DFT results

## Cu₂CdIn₂Se₅ (Cm, no. 8)
DFT-r2SCAN results
minimum optical phonon frequency ω_min at the Γ point (imaginary modes negative): 36.43 cm⁻¹

## 18R-ZnS (R3m, no. 160)
DFT-r2SCAN results
atomic volume: 20 Å^3/atom
measured: ZnS (8-layer polytype, P63mc): volume = 19.71 Å³/atom (diffraction)

## LaTi₂Al₄ (I4/mmm, no. 139)
DFT-HSE06 results
heat of formation: -0.4 eV per atom

## NbMoSeTe₃ (P3m1, no. 156), biaxially strained by -1.5% in the (0001) plane
rVV10 results
spin polarization near the Fermi level: -5.71 %
largest local magnetic moment (spin contribution): 0.273 Bohr magnetons
total energy per atom referenced to zero strain: 4.922 meV per atom
mean biaxial stress (tension positive): -2.062 GPa

## HfNb₂Mo (P4/mmm, no. 123), strained +4.5% in shear between [001] and [100]
optB88-vdW results
mean density of states in a window of roughly ±0.2 eV centred on EF: 1.216 states/eV per atom
average electron speed at the Fermi level: 4.240 10⁵ m/s
total energy per atom referenced to zero strain: 4.648 meV per atom
shear stress component: 1.800 GPa

## ZrRuZn₂ (P4/mmm, no. 123), at the lattice parameters of ZrRuAu₂
r2SCAN+SOC results
remark: doubtful
average electron speed at the Fermi level: 4.389 10⁵ m/s

## TaRhCo (P63/mmc)
MACE-MPA-0 (machine-learned potential) results
minimum optical phonon frequency ω_min at the Γ point (imaginary modes negative): 82.53 cm⁻¹

## TlBr₂I (P6₃/mmc, no. 194)
DFT-r2SCAN results
heat of formation: -0.6 eV per atom

## RuGa₂ (Fddd, no. 70)
DFT-r2SCAN results
heat of formation: -0.4 eV per atom
measured: formation enthalpy = -123 kJ/mol (give or take 0.017, by direct synthesis calorimetry)

## BaLaPd₂P₂ (P3̄m1, no. 164), at 1.5 gigapascals
r2SCAN+SOC results
atomic volume: 22 Å^3/atom

## Ag5Sn (R32), +3.6% biaxial strain in the (10-10) plane, other dimensions held
vdW-DF-cx results
calculated electronic band gap: 0.0 eV

## In₅NP₄ (R3m, no. 160)
GFN1-xTB (tight binding) results
Hill-averaged shear modulus GH: 24.05 GPa
Young's modulus (Voigt–Reuss–Hill average): 64.32 GPa
elastic stiffness constant C11: 103.6 GPa
elastic stiffness constant C12: 49.47 GPa
elastic stiffness constant C13: 44.24 GPa
elastic stiffness constant C33: 109.5 GPa

## YAgSe₂ (P3̄m1, no. 164)
DFT-PBEsol results
remark: doubtful
total (electronic + ionic) dielectric constant: 24

## Pt3Al (I4/mcm)
r2SCAN+SOC results
heat of formation: -0.7 eV per atom
measured: Pt3Al (P4/mbm): formation enthalpy = -280 kJ/mol, or -0.7255 eV/atom (quoted from the de Boer 1988 and Pretorius 1991 compilations)

## ordered SnS₀.₈Te₀.₂ (C2/m, no. 12), at the lattice parameters of Pb₅S₄Te
DFT-HSE06 results
calculated electronic band gap: 0.2 eV

## ScTa₃Zr₂ (P6̄2m, no. 189)
sX-LDA results
calculated electronic band gap: 0.0 eV

## BiTeF (P3m1, no. 156), uniaxial strain ∥ [112̄0]: +1.6%, transverse dimensions constant
DFT (LDA) results
remark: doubtful: it relaxed to a cell whose proportions differ from the given one's by over 8%
total energy per atom referenced to zero strain: 1.879 meV per atom
uniaxial tensile stress (negative in compression): 1.759 GPa

## CaCAs₂ (R3̄m, no. 166)
DFT-PBEsol results
remark: without LO-TO splitting
highest-frequency Γ mode without LO–TO splitting: 1106 cm⁻¹

## Ga₃AlSb₂As₂ (Fmm2, no. 42)
DFT-PBEsol results
B0: 59 GPa

## ZrMnCo₃Cu (R3m, no. 160)
DFT (LDA) results
remark: doubtful: it includes the strain energy of another functional's geometry
heat of formation: -0.1 eV per atom

## Lu₂PbI₂ (R3̄m, no. 166), biaxially strained by -1.5% in the (0001) plane
rVV10 results
calculated electronic band gap: 0.0 eV

## BaCaMg₂Au₄Sn₂ (C222, no. 21)
PET-MAD-S 1.6 (machine-learned potential) results
B0: 65 GPa

## ordered AlP₀.₄As₀.₆ (I4̄m2, no. 119)
DFT-PBEsol results
hole conductivity effective mass (directional harmonic mean): 0.299 mₑ
Hill-averaged shear modulus GH: 41.92 GPa
Young's modulus (Voigt–Reuss–Hill average): 106.6 GPa
elastic stiffness constant C11: 142.6 GPa
elastic stiffness constant C12: 32.82 GPa

## CdO (F4̄3m, no. 216), at 12 gigapascals
TPSSh results
calculated direct band gap: 0.426 eV
measured: CdO (cubic, Fm-3m) at ambient pressure: smallest direct gap = 2.27 eV